Calculations on the (010) facet of Ga5P3As2 (Cm) (7.8 Å thick layer) with HSE06 yield a ⟨d_NN⟩ of 2.359 angstrom, a slab thickness between the outermost nuclei of 6.514 angstrom and a smallest interatomic separation of 2.325 angstrom.

With HSE06, we obtain for a neutral W antisite on the Nb site in TaNb2W4Mo (Pmmm) (pure-element reservoirs, 32-atom supercell) (remark: doubtful: it includes the strain energy of another functional's geometry) a defect formation energy of -0.02 eV.

With PBEsol, we obtain for the (100) facet of NpIr2Si2 (P4/nmm) (6.1 Å thick layer) (remark: not the ground state) a surface energy σ of 2.04 J m⁻².

Calculations on a neutral Ag antisite on the Cu site (site 1 of 2) in AgCu4F8 (C2/m) (26-atom supercell) with BEEF-vdW (remark: doubtful: the average over energy may be far from the value at the Fermi level itself, and can even change the other way) yield a density of states within about 0.4 eV of the Fermi energy of 0.386 states/eV per atom and a spin polarisation near the Fermi level of -83.87 %.

Calculations on the (001) facet of SnSSe (F-43m) (10.6 Å thick layer) with mTASK yield a conduction band minimum below the vacuum level of 4.59 eV.

Calculations on the (111) facet of Y6In2C (Fm-3m) (11.2 Å thick layer) with HISS yield a density of states within about 0.2 eV of the Fermi energy of 0.499 states/eV per atom.

With LDA, we obtain for Sr2Au2Ge3 (Cmcm) (remark: doubtful: it includes the strain energy of another functional's geometry) an E_form of -0.62 eV atom⁻¹.

With r2SCAN, we obtain for Y5NiAu4 (P4/mmm) a volume of 22.3 Å3/atom.

With optPBE-vdW, we obtain for the (10-10) facet of TiPd2In (P63/mmc) (11.4 Å thick layer) (remark: doubtful: it includes the strain energy of another functional's geometry) a surface energy σ of 1.59 J m⁻².

With LDA, we obtain for substitutional Li on the Ag site (next to 2 Ag and 10 Pt) in Pt5Ag3 (Cmmm) (dopant: Li, 16.7%) a density of states within about 0.4 eV of the Fermi energy of 0.852 states/eV per atom.

Calculations on a neutral Zn-site vacancy in Hf4AuZnC2 (P-6m2) (32-atom supercell) with r2SCAN yield an average outward movement of the atoms coordinating the defect site of -0.009 angstrom and a maximum displacement of a host atom from its unrelaxed position of 0.109 angstrom.

Calculations on a neutral Sn-site vacancy (next to 2 Ge, 1 Si and 1 Sn) in Sn3SiGe4 (Amm2) (pure-element reservoirs, 32-atom supercell) with HSE06 (remark: doubtful: it includes the strain energy of another functional's geometry) yield a defect formation energy of 2.31 eV.

With PBEsol, we obtain for xenotime-type holmium orthoarsenate a length of lattice vector a of 7.065 angstrom, a c of 6.266 angstrom, a crystallographic density D_x of 6.452 g/cm³, a ⟨d_NN⟩ of 1.798 angstrom and a smallest interatomic separation of 1.698 angstrom. Experiment gives HoAsO4 (I41/amd) a = 7.05, c = 6.29 Å (diffraction).

Calculations on La3NbO7 (Cmcm) with r2SCAN yield a volume of 14.9 Å3/atom. In experiments on La3NbO7 (Cmcm), the volume is 15.01 Å³/atom (diffraction).

Calculations on a neutral Te antisite on the I site in HfTeHI (R3m) (pure-element reservoirs, 28-atom supercell) with rVV10 yield a defect formation energy of 1.35 eV.

With r2SCAN, we obtain for substitutional Br on the F site in K2TlGaF6 (R-3) (on 1 of 18 sublattice sites) a substitution energy of 2.26 eV.

Calculations on NaTi7Al4N4 (P-3m1) (mid pair) with r2SCAN yield a shortest Na–Na distance of 4.503 angstrom.

Calculations on IrBiSb (P21/c) with r2SCAN yield a volume of 23.7 Å3/atom.

Calculations on substitutional Nb on the Zr site in Zr2PtGa2 (P4/mbm) (on 1 of 12 sublattice sites) with optB88-vdW (remark: doubtful: it includes the strain energy of another functional's geometry) yield a substitution energy of 1.07 eV.

Calculations on Sn4SeS3 (Cm) with M06-SX (remark: doubtful: it includes the strain energy of another functional's geometry) yield an energy relative to the composition-weighted average of SnSe and SnS in their Cmcm forms of -2.787 meV/atom.

Calculations on Hf5ZrFeSn2 (Amm2) with r2SCAN+rVV10 yield a density of states within about 0.4 eV of the Fermi energy of 0.809 states/eV per atom and an energy relative to the composition-weighted average of Zr6FeSn2 and Hf6FeSn2 in their P-62m forms of 12.60 meV/atom.

With r2SCAN, we obtain for a neutral S-site vacancy (site 3 of 4) in a sheet of Hf2ZrS4Se2 (27-atom supercell) a computed largest E_g near the Fermi energy of 1.460 eV and a computed HOMO-LUMO energy gap ΔE_HL of 0.000 eV.

Calculations on substitutional Ge on the B site in InAl2BP4 (Amm2) (on 1 of 4 sublattice sites) with HSE06 yield a computed largest E_g near the Fermi energy of 0.652 eV and a computed HOMO-LUMO energy gap ΔE_HL of 0.000 eV.

Calculations on the (110) facet of xenotime-type scandium arsenate (9.5 Å thick layer) with HSE06 yield an ionisation energy of 9.06 eV.

Calculations on substitutional Pb on the Ti site in Ti2VO5 (C2/c) (on 1 of 8 sublattice sites) with HISS yield a computed largest E_g near the Fermi energy of 1.294 eV, a computed HOMO-LUMO energy gap ΔE_HL of 1.294 eV, a total spin magnetic moment of the cell of 10 Bohr magnetons and a maximum atom-resolved spin moment of 2.186 Bohr magnetons.

With PBEsol, we obtain for the (10-10) facet of ScZrIn (P63/mmc) (4.3 Å thick layer) a vacuum work function of 3.48 eV.

With PBEsol, we obtain for Cd2Si2AsP3 (C2) (remark: doubtful) a mean electronic dielectric constant ε_∞ of 11.64 and a directionally averaged long-wavelength refractive index of 3.412.

Calculations on the (010) facet of PdNi3 (C2/m) (7.7 Å thick layer) with HSE06 (remark: doubtful: the cells may be in different spin or electronic states, so their differences needn't come from the stated change) yield a net magnetic moment μ of 0.77 μB/atom.

Calculations on substitutional Si on the O site (6-fold site) in hexagonal lanthana (P-3m1) (on 1 of 18 sublattice sites) with r2SCAN yield a total spin magnetic moment of the cell of 2 Bohr magnetons and a maximum atom-resolved spin moment of 0.477 Bohr magnetons.

Calculations on substitutional Hg on the Al site (6-fold site) in mullite-type Bi2Al4O9 (on 1 of 8 sublattice sites) with LDA (remark: doubtful) yield a total spin magnetic moment of the cell of 0.500 Bohr magnetons and a maximum atom-resolved spin moment of 0.123 Bohr magnetons.

Calculations on substitutional Se on the As site in Sr2SbSnAs (P-1) (on 1 of 6 sublattice sites) with MACE-MPA-0+D3(BJ) (machine-learned potential) yield a substitution energy of -1.40 eV.

With PBEsol, we obtain for the (101) facet of Mg2Pt (I4/mcm) (10.5 Å thick layer) a surface energy σ of 1.26 J m⁻².